Computed values

| Compound | Symmetry | Case | Theory | Remark | Result | observed |
|---|---|---|---|---|---|---|
| GePb3C3Sn | Pm | -1% biaxial strain in the (100) plane | PBEsol | - | density of states within about 0.2 eV of the Fermi level 0.177 states/eV per atom; energy relative to the unstrained cell 2.331 meV/atom; mean in-plane stress, positive in tension -1.673 GPa | - |
| N7Ti6Zr | No. 12 | -1.5% equibiaxial strain in (001) | SevenNet-l3i5 (machine-learned potential) | - | energy relative to the unstrained cell 7.470 meV/atom; mean in-plane stress, positive in tension -8.116 GPa | - |
| F4LiY | No. 166 | - | PBE | - | calculated smallest direct gap 6.873 eV | F4LiY (I41/a): band gap = 10.48 eV |
| Ba4CaO5 | No. 139 | - | WC | - | formation energy -2.9 eV/atom | - |
| NbO6RuSr2 | No. 87 | -1.5% equibiaxial strain in (001) | r²SCAN | - | magnetic moment 0.1 μB/atom | - |
| Mn2S5SbV | - | sheet | PBE | - | magnetic moment 1.2 μB/atom | - |
| Ba2O6TiZr | No. 123 | - | PBE | - | formation energy -3.2 eV/atom | - |
| Mo2N5Ti2Zr | No. 12 | - | PBE | - | lattice constant a 9.811 Å; lattice constant b 4.319 Å; lattice constant c 6.879 Å; density 7.145 g/cm³; mean distance to the nearest neighbour 2.086 Å; β of the conventional cell 134.3 ° | - |
| NbO6Sr2Ti | No. 123 | biaxially strained by +1.6% in the (110) plane, cell otherwise fixed | PBEsol | - | density of states within about 0.2 eV of the Fermi level 0.217 states/eV per atom; energy relative to the unstrained cell 8.106 meV/atom; mean in-plane stress, positive in tension 6.632 GPa | - |
| As2Mn2Sr | No. 164 | (11-20)-layered antiferromagnetic order | r²SCAN | - | largest spin moment on one atom 3.887 μB | As2Mn2Sr (trigonal CaAl2Si2-type, P-3m1): ordered moment = 3.6 μB (for Mn, neutron diffraction) |
| Ca2VNbO6 | P4/mmm | - | PBE | doubtful | spin polarisation near the Fermi level 44.34 % | - |
| Ca4O5Zn | No. 139 | +1.6% strain along [001], no Poisson relaxation | WC | - | calculated band gap 2.4 eV | - |
| Ru6Ir | P-3m1 | at 1.5 GPa | PBEsol | - | change in volume -0.412 % | - |
| Nb3S8Sn | No. 44 | - | rev-vdW-DF2 | - | formation energy -0.9 eV/atom | - |
| GaInS2 | No. 187 | +3% strain along [0001], no Poisson relaxation | PBE+D3(BJ) | without LO-TO splitting | highest zone-center phonon 332 cm-1 | - |
| Mg2Nb | No. 70 | - | PBEsol | - | volume 21 Å³/atom | - |
| Ba2Cu3O7Sm | No. 47 | -1% equibiaxial strain in (001) | PBEsol | - | calculated band gap 0.0 eV | - |
| C14 Mn2Ti | - | -2.25% equibiaxial strain in (0001) | r²SCAN | - | lattice constant a 4.593 Å; lattice constant c 7.950 Å; density 7.213 g/cm³; mean distance to the nearest neighbour 2.418 Å; shortest distance from Ti to its first shell of neighbours 2.700 Å; longest distance from Ti to its first shell of neighbours 2.964 Å | unstrained Mn2Ti (MgZn2 type, P63/mmc): a = 4.831, c = 7.939 Å (X-ray diffraction) |
| Zr2NTe | Pmm2 | -1.5% biaxial strain in the (100) plane | PBE | - | lattice constant a 3.301 Å; lattice constant b 3.382 Å; lattice constant c 6.457 Å; density 7.464 g/cm³; mean distance to the nearest neighbour 2.523 Å; shortest distance from Zr to its first shell of neighbours 2.374 Å | - |
| S4SnTi | No. 164 | cell parameters taken from HfSnS4 | LDA (VWN) | doubtful | electron effective mass 0.76 m_e | - |
| AuNi3 | No. 166 | cell parameters taken from AuCu3 | PBEsol | - | magnetic moment 0.5 μB/atom | unstrained Ni0.75Au0.25 (alloy, Fm-3m): saturation moment per atom = 0.32 μB (quenched solid solution, from saturation magnetisation extrapolated to 0 K) |
| rhombohedral BaO3Ti | No. 160 | - | PBEsol | - | volume 13 Å³/atom | volume = 12.84 Å³/atom (diffraction) |
| CaO3Zr | No. 8 | -2.4% equibiaxial strain in (010) | r²SCAN | - | calculated smallest direct gap 3.682 eV | - |
| CsF6KPd | No. 216 | cell parameters taken from CsKNiF6 | HSEsol | - | calculated band gap 4.4 eV | - |